First-principles data

Within r2SCAN, GaIn2Pt5 (No. 55) is found to have a density of 16.28 g/cm³, a mean distance to the nearest neighbour of 2.665 Å, a lattice constant a of 5.610 Å, a lattice constant b of 11.15 Å, a lattice constant c of 4.157 Å and a mean distance from Ga to its 12 nearest neighbours of 2.829 Å. ordered Sn0.6Ge0.4 (No. 74) was studied in r2SCAN, where its density of states within about 0.4 eV of the Fermi level equals 0.102 states/eV per atom, its shear modulus (Hill average) equals 30.02 GPa, its Young's modulus (Hill average) equals 75.16 GPa, its Poisson's ratio (Hill average) equals 0.252, its Vickers hardness (empirical estimate) equals 4.532 GPa and its longitudinal speed of sound in a polycrystal equals 4.049 km/s. Within r2SCAN, In2Ga4AlSb7 (Imm2) is found to have a computed widest gap near the Fermi level of 0.313 eV and a computed gap between filled and empty levels of 0.313 eV. Within r2SCAN, a slab cut parallel to the (001) plane of Sc5Si2Te2 (~11 Å thick, indexed on the ordered crystal's axes, outermost Sc replaced by Y) is found to have a work function of 2.6 eV. A 2D sheet of ordered W0.5Mo0.5SeTe (No. 8) (3-layer slab) was studied in HSE06+D3, where its computed smallest direct gap equals 1.492 eV. Within PBEsol, AlCoMnTa (No. 216) is found to have a bulk modulus of 228 GPa. Within CHGNet 0.3.0 (machine-learned potential), BaNi2O8P2 (No. 148) is found to have a volume of 13 Å³ per atom. In the lab, it shows a volume of 11.98 Å³/atom (173 K, diffraction). AgCaSb (010) (No. 62) (4.6 Å thick) was studied in HSE12 (remark: doubtful: it includes the strain energy of another functional's geometry), where its surface energy equals 0.7 J/m². Within r2SCAN+SOC, a neutral N-on-P antisite in Al2In2N3P (No. 6) (32-atom supercell) is found to have a density of states within about 0.4 eV of the Fermi level of 0.049 states/eV per atom. Ag-site Li (site 2 of 4) in Ag5Al3 (No. 107) (10% Li-doped) was studied in PBEsol, where its density of states within about 0.4 eV of the Fermi level equals 0.246 states/eV per atom. Within rMS-RPBEl, a neutral Ni-on-Pd antisite in NiPdSb2Sr (No. 129) (30-atom supercell) is found to have a density of states within about 0.4 eV of the Fermi level of 0.544 states/eV per atom. Within r2SCAN, a neutral vacant Ni site (site 3 of 3) in Al6Ni5Pt (No. 65) (relative to the pure elements, supercell of 36 atoms) is found to have a defect formation energy of 0.9 eV. Within HSEsol, Cl-site S (3-fold site) in Cl10K4OW2 (No. 69) (1 out of 20) (remark: doubtful: the cells may differ in a second way, such as a distortion that only some of them made, so their differences needn't come from the stated change) is found to have a density of states within about 0.4 eV of the Fermi level of 0.257 states/eV per atom. Within HSE06, Se3SiY4 (100) (No. 139) (14.3 Å thick) is found to have a density of states within about 0.2 eV of the Fermi level of 0.335 states/eV per atom. Within MN12-SX, InGaP2 (P4/mmm) is found to have a computed band gap of 0.0 eV. As measured, InGaP2 (phase not stated) has a band gap of 1.83 eV (p-type layer in tandem cell). Within PBEsol, Mo2RhV3 (No. 123) is found to have a bulk modulus of 243 GPa. Within r2SCAN, Al3CuY2 (11-20) (No. 156) (6.6 Å thick) is found to have a surface energy of 1.4 J/m². The (001) surface of VW2Si6 (C222) (19.3 Å film) was studied in r2SCAN, where its mean distance to the nearest neighbour equals 2.479 Å, its distance between the film's outermost nuclei equals 17.34 Å and its shortest distance between two atoms equals 2.413 Å. H2SSeY2 (11-20) (No. 164) (3.8 Å thick) was studied in HSE06, where its electron affinity equals 4.0 eV. The neutral Cu self-interstitial in CuN3C3H4Cl (No. 2) (24-atom supercell) was studied in rVV10, where its largest shift of a host atom equals 0.930 Å. Within PBEsol, FeNi6 (100) (No. 139) (4.9 Å thick) is found to have a computed band gap of 0.0 eV. CMn3Zn (No. 221) was studied in rev-vdW-DF2, where its density of states within about 0.4 eV of the Fermi level equals 0.951 states/eV per atom, its spin polarisation near the Fermi level equals -21.77 % and its largest spin moment on one atom equals 1.788 μB. Experiment gives it an ordered moment of 1.3 μB (powder, for Mn, 295 K, neutron diffraction). Within PBEsol, Sn-site Au in LN-type O3SnZn (1 out of 8) is found to have a net spin moment of the cell of 1 μB and a largest spin moment on one atom of 0.398 μB. Co2CuGe2 (No. 13) was studied in r2SCAN, where its density of states within about 0.4 eV of the Fermi level equals 0.456 states/eV per atom, its spin polarisation near the Fermi level equals -4.06 % and its largest spin moment on one atom equals 0.761 μB. Na4MoN2O2 (P-1) was studied in PBEsol+DMFT, where its computed band gap equals 3.5 eV. Within HSE06+D3, a 2D sheet of PtSe2 (No. 166) (3-layer slab) is found to have an electron affinity of 4.4 eV. Within HSE06, S-site Cl in ordered Mg0.25Cd0.25Zn0.5S (No. 121) (1 out of 20) is found to have a computed widest gap near the Fermi level of 2.998 eV and a computed gap between filled and empty levels of 0.000 eV. A neutral Kr interstitial defect in HInK (No. 166) (24-atom supercell) was studied in r2SCANh, where its computed gap between filled and empty levels equals 0.200 eV. Within r2SCAN+SOC, AgMgY2 (110) (No. 123) (5.2 Å thick) is found to have a work function of 3.6 eV. ordered Cs0.5K0.5InPb (No. 99) was studied in r2SCAN, where its lattice constant a equals 4.985 Å and its lattice constant c equals 9.300 Å. Within HSE06, ordered In0.5Ga0.25Al0.25Te (100) (No. 121) (8.3 Å thick) is found to have a surface energy of 0.1 J/m². TlSe-type STl was studied in SevenNet-l3i5 (machine-learned potential), where its energy of formation equals -0.2 eV per atom. In experiments on it, the formation enthalpy is -52.72 kJ/mol (298 K).